{"compound": "monoclinic Ge1 Si5", "space_group": "P21/m, No. 11", "method": "GFN1-xTB (tight binding)", "mean atomic volume [Å³/atom]": 22.4}
{"compound": "tetragonal Hg1 Li2 Mg1", "space_group": "P4/mmm, No. 123", "method": "MACE-MPA-0 (machine-learned potential)", "mean atomic volume [Å³/atom]": 18.7}
{"compound": "tetragonal Mg2 O1 S1", "space_group": "P4/mmm, No. 123", "method": "GGA-PBE", "mean atomic volume [Å³/atom]": 14.2}
{"compound": "cubic Ba4 S1 Te3", "space_group": "Pm-3m, No. 221", "method": "GGA-PBEsol", "mean atomic volume [Å³/atom]": 39.6}
{"compound": "hexagonal In1 Ni4 Sb1", "space_group": "P-6m2, No. 187", "method": "PET-OMat-S (machine-learned potential)", "mean atomic volume [Å³/atom]": 14.0}
{"compound": "rock-salt NbC", "space_group": "Fm-3m", "measured": "volume 11.16 Å³/atom (diffraction)", "method": "MACE-MPA-0 (machine-learned potential)", "mean atomic volume [Å³/atom]": 11.4}
{"compound": "cubic O1 S3 Zn4", "space_group": "P-43m, No. 215", "method": "GGA-PBE", "mean atomic volume [Å³/atom]": 17.9}
{"compound": "orthorhombic As1 Nb2 P1", "space_group": "Imm2, No. 44", "method": "PET-OMat-S (machine-learned potential)", "mean atomic volume [Å³/atom]": 17.0}
{"compound": "orthorhombic As1 Ca6 N2 P1", "space_group": "Pmn21, No. 31", "method": "GGA-PBE", "mean atomic volume [Å³/atom]": 21.5}
{"compound": "tetragonal As2 Co2 Sr1", "space_group": "I4/mmm, No. 139", "method": "GGA-PBE", "mean atomic volume [Å³/atom]": 18.4}
{"compound": "tetragonal B1 Cu2 Ga1 Se4", "space_group": "I-4, No. 82", "method": "MACE-MPA-0 (machine-learned potential)", "mean atomic volume [Å³/atom]": 20.1}
{"compound": "orthorhombic molybdenum hemicarbide", "method": "GGA-PBE", "mean atomic volume [Å³/atom]": 12.5}
{"compound": "hexagonal Ca3 S2 Se1", "space_group": "P-6m2, No. 187", "method": "r²SCAN", "mean atomic volume [Å³/atom]": 24.4}
{"compound": "rhombohedral B3 Ba3 F3 Mg1 O9 Zn2", "space_group": "R3, No. 146", "method": "LDA+U", "mean atomic volume [Å³/atom]": 12.8}
{"compound": "tetragonal Ir1 Pd1", "space_group": "P4/mmm, No. 123", "method": "MACE-MPA-0 (machine-learned potential)", "mean atomic volume [Å³/atom]": 14.7}
{"compound": "zinc-blende ScN", "space_group": "F-43m", "measured": "ScN (Fm-3m): volume 10.94 Å³/atom (diffraction)", "method": "r²SCAN", "mean atomic volume [Å³/atom]": 14.6}
{"compound": "orthorhombic Hf2 O8 Si1 Ti1", "space_group": "Imm2, No. 44", "method": "SevenNet-l3i5 (machine-learned potential)", "mean atomic volume [Å³/atom]": 11.0}
{"compound": "MgHgZnTe3", "space_group": "Imm2", "method": "GGA-PBEsol", "mean atomic volume [Å³/atom]": 31.9}
{"compound": "luzonite-type InGa3As4", "method": "r²SCAN", "mean atomic volume [Å³/atom]": 24.1}
{"compound": "rhombohedral Cs2 H6 O6 Sn1", "space_group": "R-3, No. 148", "method": "GGA-PBE", "mean atomic volume [Å³/atom]": 13.6}
{"compound": "trigonal Cd3 S1 Te2", "space_group": "P31m, No. 157", "method": "LDA", "mean atomic volume [Å³/atom]": 29.4}
{"compound": "zinc blende indium monobismuthide", "measured": "InBi (P4/nmm): volume 29.88 Å³/atom (diffraction)", "method": "MACE-MPA-0 (machine-learned potential)", "mean atomic volume [Å³/atom]": 39.2}
{"compound": "NaCu4SO3", "space_group": "P3m1", "method": "GGA-PBEsol", "mean atomic volume [Å³/atom]": 12.2}
{"compound": "Li4BrCl3", "space_group": "Pm-3m", "method": "GGA-PBEsol", "mean atomic volume [Å³/atom]": 17.2}